Simulation summary

| Crystal | Space group | Case | Method | Remark | Result | experimental value |
|---|---|---|---|---|---|---|
| Cs2AgAsBr6 | P4/mmm | - | PBEsol+SOC | - | density of states within about 0.2 eV of the Fermi energy 0.131 states/eV per atom | - |
| Nb1 Zn2 | Fd-3m | - | MS2 | - | average volume per atom 14.5 A^3/atom | Nb1 Zn2 (P63/mmc): volume 15.02 Å³/atom (diffraction) |
| zinc-blende GaN | F-43m | at 4 GPa | PET-OMat-S+D3(BJ) (machine-learned potential) | - | incompressibility 193 GPa | GaN (wurtzite, P63mc) at ambient pressure: bulk modulus 210 GPa (Brillouin scattering) |
| Bi1 Li2 O6 Sb1 | P4/m | - | MACE-MPA-0 (machine-learned potential) | - | incompressibility 124 GPa | - |
| ordered MnGa0.5Al0.5Ge | P4mm | - | MACE-MPA-0 (machine-learned potential) | - | formation energy from the elements -0.20 eV per atom | - |
| rock-salt titanium nitride | - | - | PBEsol | - | average volume per atom 9.4 A^3/atom | volume 9.49 Å³/atom (diffraction) |
| double perovskite MgLa2TiO6 | - | strained +2.25% in shear between [010] and [100] | LDA | doubtful | hole conductivity effective mass (directional harmonic mean) 1.157 m_e | - |
| Mg6 S1 Se4 Te1 | P3m1 | - | HSE06 | - | calculated lowest direct bandgap 2.289 eV | - |
| ordered Hf0.5Zr0.5SiO4 | C222 | at the lattice parameters of HfZrTi2O8 | PBE | doubtful | hole conductivity effective mass (directional harmonic mean) 6.748 m_e | - |
| In3Al2BN6 | Cm | - | revTPSS | - | calculated lowest direct bandgap 0.752 eV | - |
| zinc-blende aluminum phosphide | - | - | GFN1-xTB (tight binding) | - | incompressibility 71 GPa | bulk modulus 95 GPa |
| Cd2 In1 O2 Sb1 | I4/mmm | - | PBEsol | - | average volume per atom 18.4 A^3/atom | - |
| La2 S2 Te1 | I4/mmm | at a pressure of 4 GPa | PET-OMat-S (machine-learned potential) | - | average volume per atom 28.0 A^3/atom | - |
| Ag1 Ba2 Sb1 | Fm-3m | +1% biaxial (110) strain at constant perpendicular cell length | HSE06@PBE | - | calculated lowest direct bandgap 0.955 eV | - |
| ordered InGa0.5Al0.5O3 | P-6m2 | +2.25% uniaxial strain parallel to [0001] | SevenNet-0+D3(BJ) (machine-learned potential) | - | strain-induced change in total energy 3.418 meV per atom; stress along the uniaxial loading direction (positive for tension) 4.309 GPa | - |
| NbMo3N4 | P-6m2 | P-6m2 order with 12% unlike pairs | MACE-MPA-0 (machine-learned potential) | - | average volume per atom 10.2 A^3/atom | - |